DFT results

DFT-LDA predicts that Pb3SSeTe [P3m1] has a mean atomic volume of 28.6 A^3/atom.

DFT (PBE) gives NiPd2RuSi4 [Pm] (+1.2% uniaxial deformation along [100]) a mean atomic volume of 14.1 A^3/atom.

CHGNet 0.3.0 (machine-learned potential) gives BaAlGeH [P3m1] (-0.75% uniaxial strain along [0001]) a mean atomic volume of 21.9 A^3/atom. When unstrained BaAlGeH (P3m1) is measured, the volume is 21.32 Å³/atom (300 K, diffraction).

MACE-MPA-0 (machine-learned potential) gives PdCoRuSi6 [I4mm] a mean atomic volume of 14.6 A^3/atom.

PET-OMat-S (machine-learned potential) gives Nb3Mo3AgAl [Pmm2] (+2.4% uniaxial strain along [010]) a mean atomic volume of 17.0 A^3/atom.

PBE+D3(BJ) gives Bi4Sb2Te9 [C2/m] (-3% uniaxial deformation along [010]) a mean atomic volume of 32.6 A^3/atom.

rev-vdW-DF2 predicts that Ca2Cs2Cl5Br [Cmmm] has a mean atomic volume of 32.4 A^3/atom.

PET-OMat-S (machine-learned potential) predicts that HgMn2Ge [Pmmm] has a mean atomic volume of 15.8 A^3/atom.

PET-OMat-S (machine-learned potential) gives GaInPAs [R3m] ((0001) in-plane biaxial strain of +2%) a mean atomic volume of 25.9 A^3/atom.

DFT-LDA gives PbMn4SeTe4 [R3m] a mean atomic volume of 30.4 A^3/atom.

SevenNet-0 (machine-learned potential) gives MgS [P6_3mc] a mean atomic volume of 23.1 A^3/atom. Measurements on MgS (Fm-3m) find a volume of 17.61 Å³/atom (diffraction).

DFT (PBEsol) gives Ga2AlP3 [I-4m2] ((001) in-plane biaxial strain of +1%) a mean atomic volume of 20.4 A^3/atom.

rVV10 predicts that ScPbPBr2 [P-6m2] has a mean atomic volume of 36.0 A^3/atom.

MACE-MPA-0 (machine-learned potential) predicts that Mn2TeSe [P3m1] has a mean atomic volume of 29.7 A^3/atom.

PET-OMAD-S (machine-learned potential) gives B2NP [R3m] a mean atomic volume of 8.7 A^3/atom.

PBE+D3(BJ) predicts that trigonal Te has a mean atomic volume of 32.0 A^3/atom. Experiment gives it a volume of 34.00 Å³/atom (diffraction).

PET-OMat-S (machine-learned potential) predicts that In2YKAs2 [Pmm2] (3 GPa) has a mean atomic volume of 26.5 A^3/atom.

PBE+D3(BJ) predicts that VW2NbS8 [Pmm2] (+0.8% biaxial strain in the (010) plane) has a mean atomic volume of 17.8 A^3/atom.

PBE+D3(BJ) predicts that BiSbSTe2 [Cm] ((100) in-plane biaxial strain of +1.6%) has a mean atomic volume of 30.1 A^3/atom.

PET-OMat-S (machine-learned potential) gives Bi2Ca [Cmcm] a mean atomic volume of 31.6 A^3/atom. As measured, it has a volume of 30.82 Å³/atom (diffraction).

PET-OMat-S (machine-learned potential) gives Ga3InSc2N6 [Pm] ((010) in-plane biaxial strain of +1.5%) a mean atomic volume of 11.2 A^3/atom.

r2SCAN meta-GGA predicts that ZrSiS4 [R-3m] has a mean atomic volume of 17.8 A^3/atom.

DFT (PBEsol) predicts that Zn2HgSe3 [Immm] has a mean atomic volume of 19.9 A^3/atom.

MACE-MPA-0+D3(BJ) (machine-learned potential) gives Mo2K3Cl9 [P6_3/mmc] a mean atomic volume of 26.0 A^3/atom. Experiment gives Mo2K3Cl9 (P63/m) a volume of 25.91 Å³/atom (diffraction).

DFT (PBEsol) gives Pb3Ge [C2/m] a mean atomic volume of 27.2 A^3/atom.

DFT (PBEsol) predicts that SnPb2Ge [P-4m2] has a mean atomic volume of 34.8 A^3/atom.

PET-OMat-S (machine-learned potential) predicts that TiHfO4 [I-4m2] has a mean atomic volume of 12.9 A^3/atom.

DFT (PBE) gives ZnMgO2 [Pm] ((010) in-plane biaxial strain of +2%) a mean atomic volume of 12.5 A^3/atom.

PW91 predicts that Al2SrSi2 [P-3m1] has a mean atomic volume of 22.9 A^3/atom.

PBEsol+U gives Ti2LaKO6 [Amm2] ((001) in-plane biaxial strain of -2%) a mean atomic volume of 11.7 A^3/atom.

SevenNet-l3i5 (machine-learned potential) gives RuSTe [Cm] ((001) in-plane biaxial strain of -2%) a mean atomic volume of 20.4 A^3/atom.

MACE-MPA-0 (machine-learned potential) gives cubic SrF2 ((001) in-plane biaxial strain of +1.5%) a mean atomic volume of 17.3 A^3/atom. Experiment gives unstrained SrF2 (Fm-3m) a volume of 15.54 Å³/atom (diffraction).